Computed values

Formula; Space group; System; Functional; Remark; Result; experiment
MgAu3In2; P-3m1; on the lattice of MgRh3In2; DFT-LDA; -; theoretical VBM–CBM gap 0.00 eV; -
Zn4Si3GeN8; P1; -; DFT (PBEsol); without LO-TO splitting; highest phonon wavenumber at q = 0 (without LO–TO splitting) 896 cm-1; -
ZrSiC2; P3m1; biaxial ε_∥ = -1.2%, (0001) plane; r2SCAN0; -; theoretical min. direct gap 2.031 eV; -
CdHg2Zn2Te5; R3m; on the lattice of MgHg2Zn2Te5; r2SCAN meta-GGA; -; lowest zone-center optical phonon frequency (negative if imaginary) 17.62 cm-1; -
GaGeTe; C2/m; -; TASK; doubtful: the result may owe much to the strain of another method's geometry; theoretical VBM–CBM gap 0.36 eV; -
Au2SiTe3; Cmc21; -; r2SCAN+D3(BJ); -; lowest zone-center optical phonon frequency (negative if imaginary) 17.01 cm-1; -
antifluorite Mg2Si; -; -1.2% [001] uniaxial strain; PBEsol+D3(BJ); -; "strain energy E_s 1.089 meV atom⁻¹; σ (uniaxial, tension positive) -1.414 GPa"; -
Mg2PtAg; Fm-3m; -; PET-MAD-S 1.6 (machine-learned potential); -; ΔE_f -0.60 eV/atom; -
Ca6AgAuGa4; I4/mmm; -; SOGGA; doubtful: it includes the strain energy of another functional's geometry; ΔE_f -0.44 eV/atom; -
SnS2; Pbcn; -; DFT (PBEsol); -; lowest zone-center optical phonon frequency (negative if imaginary) 40.91 cm-1; -
Ba2HFI2; P-4m2; -0.8% [110] uniaxial strain; DFT-LDA; -; mean atomic volume 26.3 Å3/atom; -
Sc3In2Al; P4/mmm; -; DFT (PBEsol); without LO-TO splitting; highest phonon wavenumber at q = 0 (without LO–TO splitting) 282 cm-1; -
ZrTi2Al4; I4/mmm; -; DFT (PBEsol); -; bulk resistivity at room temperature 32.5 micro-ohm cm; -
antiperovskite Ni3InC; -; -; HSE06 hybrid DFT; -; lowest zone-center optical phonon frequency (negative if imaginary) 147.8 cm-1; -
NaTlZnS2; C2/m; -; r2SCAN+SOC; -; ΔE_f -0.86 eV/atom; -
CdY3C; Pm-3m; -; r2SCAN-L; -; mean atomic volume 23.8 Å3/atom; -
LaOBr; P4/nmm; -; r2SCAN meta-GGA; -; mean atomic volume 21.9 Å3/atom; volume 21.07 Å³/atom (diffraction)
CaCoCu2; R3m; -; HSE06 hybrid DFT; without LO-TO splitting; highest phonon wavenumber at q = 0 (without LO–TO splitting) 224 cm-1; -
In4AlP4Sb; Imm2; +1.5% [010] uniaxial strain; r2SCAN+rVV10; -; "strain energy E_s 1.620 meV atom⁻¹; σ (uniaxial, tension positive) 1.324 GPa"; -
YTiNO2; I212121; -; DFT (PBEsol); -; mean atomic volume 11.3 Å3/atom; -
Rh6ZnAgGa4; I4/mmm; -; DFT (PBEsol); -; "v_L (polycrystal) 5.362 km s⁻¹; S-wave velocity of the polycrystalline material 2.750 km s⁻¹; θ_D^el 383.5 K"; -
Nd2W2O9; P-1; -; MGGAC; -; maximum spin magnetic moment on a single atom 2.703 μ_B; -
Na2InSbIBr5; P1; -; DSH; -; theoretical VBM–CBM gap 2.93 eV; -
SnSi5; I-4m2; under an applied pressure of 3 GPa; DFT (PBEsol); doubtful: the gap is so narrow that the bands may be crossed or inverted; theoretical min. direct gap 0.130 eV; -